Calculated properties

## cubic Ir3Mn4Rh4RuSi4 (P-43m, no. 215)
MACE-MPA-0 (machine-learned potential) results
bulk modulus B: 231 GPa

## Cs2PdF3Cl (Amm2)
PET-MAD-S 1.6 (machine-learned potential) results
bulk modulus B: 19 GPa

## cubic AgIr7 (Fm-3m, no. 225)
hybrid DFT (HSE06) results
bulk modulus B: 343 GPa

## rhombohedral Mg3Se7Zn4 (R3m, no. 160)
PET-MAD-S 1.6 (machine-learned potential) results
bulk modulus B: 54 GPa

## MgGeN2 (Cm)
SevenNet-l3i5+D3(BJ) (machine-learned potential) results
bulk modulus B: 152 GPa

## Sr5Pt2Sn (I4/mcm)
DFT (PBEsol) results
bulk modulus B: 35 GPa

## rhombohedral Ni2Se3 (R-3, no. 148)
PET-OMat-S (machine-learned potential) results
bulk modulus B: 70 GPa

## rhombohedral BiFe2LaO6 (R-3, no. 148)
PET-OMat-S (machine-learned potential) results
remark: not the ground state
bulk modulus B: 120 GPa

## trigonal C4CrSiTi2 (P3m1, no. 156), in the Ti2SiMoC4 lattice
MACE-MPA-0 (machine-learned potential) results
bulk modulus B: 107 GPa

## tetragonal AlCo4Nb3 (P4/mmm, no. 123)
MACE-MPA-0 (machine-learned potential) results
bulk modulus B: 206 GPa

## hexagonal AlCoPt (P-62m, no. 189)
MACE-MPA-0 (machine-learned potential) results
bulk modulus B: 162 GPa

## triclinic Br6PdS2 (P-1, no. 2)
rVV10 results
bulk modulus B: 18 GPa

## PtNi (Pmmn)
DFT (r2SCAN) results
bulk modulus B: 232 GPa

## tetragonal FH5Rb2Si (I4mm, no. 107)
AM05 results
bulk modulus B: 17 GPa

## hexagonal Al3La3RhSn2 (P-62m, no. 189)
PET-MAD-S 1.6 (machine-learned potential) results
bulk modulus B: 63 GPa

## tetragonal Bi8NiRh2Zn (I4/mmm, no. 139)
DFT (PBEsol) results
bulk modulus B: 82 GPa

## cubic Co8Fe4GaSi3 (Pm-3m, no. 221)
SevenNet-0 (machine-learned potential) results
bulk modulus B: 207 GPa

## monoclinic As2GaP3Sb4 (Cm, no. 8)
PET-MAD-S 1.6 (machine-learned potential) results
bulk modulus B: 26 GPa

## rhombohedral AlC3HfTa2 (R3m, no. 160)
PET-OMat-S (machine-learned potential) results
bulk modulus B: 198 GPa

## alpha-oxygen (O), C2/c symmetry prior to optimization
r2SCAN+D3(BJ) results
bulk modulus B: 4 GPa
experiment: bulk modulus = 3.6 GPa (at 8 K, from the isothermal compressibility)

## cubic CoFeGeMo (F-43m, no. 216)
DFT (r2SCAN) results
bulk modulus B: 230 GPa

## monoclinic HgNaSe (C2/m, no. 12)
DFT (PBEsol) results
bulk modulus B: 14 GPa

## monoclinic CdHgMg3SeTe4 (Cm, no. 8)
DFT (r2SCAN) results
bulk modulus B: 40 GPa

## tetragonal Au2HgMg3 (P4/mmm, no. 123), in the Mg3IrAu2 lattice
PET-OMat-S (machine-learned potential) results
bulk modulus B: 115 GPa

## rhombohedral BaCa2CdSnZn2 (R3m, no. 160)
DFT (PBEsol) results
bulk modulus B: 32 GPa

## hexagonal Ge2Ir3SiTa3 (P-62m, no. 189)
PET-OMat-S (machine-learned potential) results
bulk modulus B: 238 GPa

## rhombohedral S3Se3TiZr2 (R3, no. 146)
PET-MAD-S 1.6+D3(BJ) (machine-learned potential) results
bulk modulus B: 37 GPa

## RuIr4Ni5 (P3m1)
PET-OMat-S (machine-learned potential) results
bulk modulus B: 252 GPa

## tetragonal AlMgPd6 (P4/mmm, no. 123)
PET-OMAD-S (machine-learned potential) results
bulk modulus B: 154 GPa

## MgCd3Zn2Se6 (Cm)
PET-OMat-S (machine-learned potential) results
bulk modulus B: 47 GPa

## hexagonal IrMn3 (P63/mmc, no. 194), under 2 GPa
DFT (r2SCAN) results
bulk modulus B: 333 GPa

## monoclinic La3Ru2Zn4 (C2/m, no. 12)
DFT (PBEsol) results
bulk modulus B: 68 GPa